- As7In24NiSe48 (space group P1): r2SCAN+rVV10 (remark: the magnetic order is undecided) maximum local magnetic moment 0.82 Bohr magnetons, saturation magnetisation μ_0M_s 0.01 T, E(lowest non-FM order) − E(FM) 0.0 meV per magnetic atom
- Ra4ZrRu3O12 (space group R-3m): r²SCAN maximum local magnetic moment 1.13 Bohr magnetons, saturation magnetisation μ_0M_s 0.00 T, E(lowest non-FM order) − E(FM) -46 meV per magnetic atom
- CeGe2Ru2 (space group I4/mmm): r²SCAN maximum local magnetic moment 0.90 Bohr magnetons, saturation magnetisation μ_0M_s 0.12 T, magnitude of the spin polarization at the Fermi level 32 %, E(lowest non-FM order) − E(FM) 12 meV per magnetic atom [expt.: ordered moment = 1.98 μB (for Ce, 1.5 K, neutron powder diffraction), saturation moment per atom = 0.43 μB]
- Sr2GdMoO6 (space group P21/c): r2SCAN+U maximum local magnetic moment 6.83 Bohr magnetons, saturation magnetisation μ_0M_s 0.00 T, E(lowest non-FM order) − E(FM) -5 meV per magnetic atom
- Bi23Se24Te24W (space group P1): r2SCAN+rVV10 (remark: the magnetic order is undecided) maximum local magnetic moment 1.05 Bohr magnetons, saturation magnetisation μ_0M_s 0.01 T, magnitude of the spin polarization at the Fermi level 5 %, E(lowest non-FM order) − E(FM) 0.0 meV per magnetic atom
- La2CuSi2 (space group C2/m): r²SCAN (remark: the magnetic order is undecided) maximum local magnetic moment 0.14 Bohr magnetons, saturation magnetisation μ_0M_s 0.07 T, magnitude of the spin polarization at the Fermi level 1 %, E(lowest non-FM order) − E(FM) 2 meV per magnetic atom
- CaCuAs2O7 (space group P21/c): GGA-PBEsol maximum local magnetic moment 0.59 Bohr magnetons, saturation magnetisation μ_0M_s 0.00 T, E(lowest non-FM order) − E(FM) -30 meV per magnetic atom
- CoSn3 (space group I41/acd): r²SCAN maximum local magnetic moment 0.99 Bohr magnetons, saturation magnetisation μ_0M_s 0.00 T, magnitude of the spin polarization at the Fermi level 0.00 %, E(lowest non-FM order) − E(FM) -30 meV per magnetic atom
- Ba16PrSc7Mo8O48 (space group Fmmm): r2SCAN+U (remark: 4f moments left out; the magnetic order is undecided) maximum local magnetic moment 0.53 Bohr magnetons, saturation magnetisation μ_0M_s 0.04 T, E(lowest non-FM order) − E(FM) -12 meV per magnetic atom
- LuZr5Ge4 (space group P4/m): r²SCAN (remark: the magnetic order is undecided) maximum local magnetic moment 0.10 Bohr magnetons, saturation magnetisation μ_0M_s 0.05 T, magnitude of the spin polarization at the Fermi level 11 %, E(lowest non-FM order) − E(FM) 2 meV per magnetic atom
- B8Rh18VZn10 (space group P4/mbm): r²SCAN (remark: the magnetic order is undecided) maximum local magnetic moment 0.80 Bohr magnetons, saturation magnetisation μ_0M_s 0.02 T, magnitude of the spin polarization at the Fermi level 15 %, E(lowest non-FM order) − E(FM) 0.0 meV per magnetic atom
- CoErSi (space group Pnma): r²SCAN (remark: 4f moments left out) maximum local magnetic moment 0.96 Bohr magnetons, saturation magnetisation μ_0M_s 0.00 T, magnitude of the spin polarization at the Fermi level 0.00 %, E(lowest non-FM order) − E(FM) -26 meV per magnetic atom
- Na2FeAlSi4O12 (space group C2): r2SCAN+U maximum local magnetic moment 3.99 Bohr magnetons, saturation magnetisation μ_0M_s 0.00 T, E(lowest non-FM order) − E(FM) -4 meV per magnetic atom
- FeHV (space group Pmma): r²SCAN maximum local magnetic moment 2.07 Bohr magnetons, saturation magnetisation μ_0M_s 0.00 T, magnitude of the spin polarization at the Fermi level 0.00 %, E(lowest non-FM order) − E(FM) -49 meV per magnetic atom
- Ni2Os (space group Immm): r²SCAN maximum local magnetic moment 0.34 Bohr magnetons, saturation magnetisation μ_0M_s 0.33 T, magnitude of the spin polarization at the Fermi level 37 %, E(lowest non-FM order) − E(FM) 7 meV per magnetic atom
- LiCa7(O2)8 (space group P1): r2SCAN0 (remark: the magnetic order is undecided) maximum local magnetic moment 0.31 Bohr magnetons, saturation magnetisation μ_0M_s 0.04 T, E(lowest non-FM order) − E(FM) 0.0 meV per magnetic atom
- In11La2Ni15 (space group Cm): r²SCAN (remark: the magnetic order is undecided) maximum local magnetic moment 0.45 Bohr magnetons, saturation magnetisation μ_0M_s 0.03 T, magnitude of the spin polarization at the Fermi level 0.00 %, E(lowest non-FM order) − E(FM) -1 meV per magnetic atom
- Cu3O14V4Zn (space group P1): r2SCAN+U (remark: the magnetic order is undecided) maximum local magnetic moment 0.72 Bohr magnetons, saturation magnetisation μ_0M_s 0.04 T, E(lowest non-FM order) − E(FM) -5 meV per magnetic atom
- CeCuGe2 (space group Cmcm): r²SCAN maximum local magnetic moment 0.97 Bohr magnetons, saturation magnetisation μ_0M_s 0.00 T, magnitude of the spin polarization at the Fermi level 0.00 %, E(lowest non-FM order) − E(FM) -25 meV per magnetic atom
- CaO6OsRa2 (space group Fm-3m): r²SCAN maximum local magnetic moment 0.86 Bohr magnetons, saturation magnetisation μ_0M_s 0.00 T, magnitude of the spin polarization at the Fermi level 0.00 %, E(lowest non-FM order) − E(FM) -8 meV per magnetic atom
- CaNiO6Si2 clinopyroxene: r²SCAN maximum local magnetic moment 1.69 Bohr magnetons, saturation magnetisation μ_0M_s 0.00 T, E(lowest non-FM order) − E(FM) -3 meV per magnetic atom
- Bi3CuNb12O36 (space group P1): r²SCAN (remark: the magnetic order is undecided) maximum local magnetic moment 0.92 Bohr magnetons, saturation magnetisation μ_0M_s 0.03 T, E(lowest non-FM order) − E(FM) 0.0 meV per magnetic atom
- Gd3O36ScTa12 (space group Cm): r²SCAN (remark: the magnetic order is undecided) maximum local magnetic moment 6.88 Bohr magnetons, saturation magnetisation μ_0M_s 0.13 T, E(lowest non-FM order) − E(FM) 0.0 meV per magnetic atom
- Fe8O9 (space group P-1): r2SCAN+U maximum local magnetic moment 3.95 Bohr magnetons, saturation magnetisation μ_0M_s 0.00 T, E(lowest non-FM order) − E(FM) -49 meV per magnetic atom